Calculated properties

Calculations on rhombohedral KBaBr3 (R-3, #148) with r²SCAN yield an enthalpy of formation of -2.27 eV/atom.
Calculations on rhombohedral HgAsP (R3m, #160) with r2SCAN+rVV10 yield an enthalpy of formation of 0.06 eV/atom.
With r²SCAN, we obtain for tetragonal Ti4CuBi2 (I4/mcm, #140) an enthalpy of formation of -0.24 eV/atom.
With r²SCAN, we obtain for cubic Mg3GaN (Pm-3m, #221) an enthalpy of formation of -0.45 eV/atom.
With r²SCAN, we obtain for monoclinic TiNb2C2 (C2/m, #12) an enthalpy of formation of -0.74 eV/atom.
With r²SCAN, we obtain for rhombohedral BaMo6S8 (R-3, #148) an enthalpy of formation of -1.06 eV/atom.
Calculations on tetragonal ordered InAs0.5P0.5 (P-4m2, #115) with r²SCAN yield an enthalpy of formation of -0.38 eV/atom.
Calculations on tetragonal SrB2C2 (I4/mcm, #140) with r²SCAN yield an enthalpy of formation of -0.38 eV/atom.
With r2SCAN+rVV10, we obtain for monoclinic ordered PbTe0.75Se0.25 (P2/c, #13) an enthalpy of formation of -0.52 eV/atom.
With r²SCAN, we obtain for KSrP (Pnma) an enthalpy of formation of -0.92 eV/atom.
Calculations on rhombohedral Hf6ON (R-3, #148) with r²SCAN yield an enthalpy of formation of -1.25 eV/atom.
Calculations on orthorhombic PbHfS3 (Pnma, #62) with r²SCAN yield an enthalpy of formation of -1.36 eV/atom.
Calculations on monoclinic ordered Hf0.5Zr0.5O2 (P21, #4) with HSE yield an enthalpy of formation of -3.60 eV/atom.
Calculations on tetragonal Ca8As5Br (I-4, #82) with r²SCAN yield an enthalpy of formation of -1.50 eV/atom.
Calculations on rhombohedral AlSiTe (R-3m, #166) with r2SCAN+rVV10 yield an enthalpy of formation of -0.29 eV/atom.
With r²SCAN, we obtain for Nb4CoSi (P4/mcc) an enthalpy of formation of -0.35 eV/atom.
With r²SCAN, we obtain for trigonal ordered Cd0.2Zn0.8S (P3m1, #156) an enthalpy of formation of -0.92 eV/atom.
Calculations on hexagonal Ba3(BO3)P (P63/mmc, #194) with r2SCAN+rVV10 yield an enthalpy of formation of -2.54 eV/atom.
Calculations on UTaC2 (R-3m) with r²SCAN yield an enthalpy of formation of -0.60 eV/atom.
Calculations on triclinic LiHC2O2 (P-1, #2) with r2SCAN+rVV10 yield an enthalpy of formation of -1.13 eV/atom.
Calculations on trigonal Sr5Nb4O15 (P-3c1, #165) with r²SCAN yield an enthalpy of formation of -3.21 eV/atom.
Calculations on monoclinic Ti5CO2N2 (C2/m, #12) with r²SCAN yield an enthalpy of formation of -2.10 eV/atom.
With r2SCAN+rVV10, we obtain for cubic ordered Mg0.75Zn0.25Te (P-43m, #215) an enthalpy of formation of -0.89 eV/atom.
Calculations on tetragonal Li2BeGeSe4 (I-4, #82) with r²SCAN yield an enthalpy of formation of -0.93 eV/atom.
With r²SCAN, we obtain for Sc4Ag2O (I4/mmm) an enthalpy of formation of -0.98 eV/atom.
With r²SCAN, we obtain for hexagonal Ni5Ge2 (P63cm, #185) an enthalpy of formation of -0.24 eV/atom.
With r²SCAN, we obtain for hexagonal HfMn2 (P63/mmc, #194) an enthalpy of formation of -0.19 eV/atom. When it is measured, the formation enthalpy is -61 kJ/mol (give or take 0.021, by direct synthesis calorimetry).
Calculations on Mn2Ir3Al (Cmmm) with r²SCAN yield an enthalpy of formation of -0.64 eV/atom.
With r²SCAN, we obtain for tetragonal Hf2Zn (I4/mmm, #139) an enthalpy of formation of -0.21 eV/atom.
With r2SCAN+rVV10, we obtain for trigonal Mg2Ga2Te5 (P-3m1, #164) an enthalpy of formation of -0.65 eV/atom.
Calculations on trigonal K4Zr5O12 (P-3m1, #164) with r²SCAN yield an enthalpy of formation of -3.20 eV/atom.
With r²SCAN, we obtain for BaY2Si2O7F2 (P-1) an enthalpy of formation of -3.66 eV/atom.